BeTe (P42/mnm); PBEsol (remark: without LO-TO splitting); highest optical phonon frequency at Γ 512 cm^-1 [lab value: BeTe (F-43m): highest zone-centre phonon 461 cm⁻¹ (film, Raman scattering)]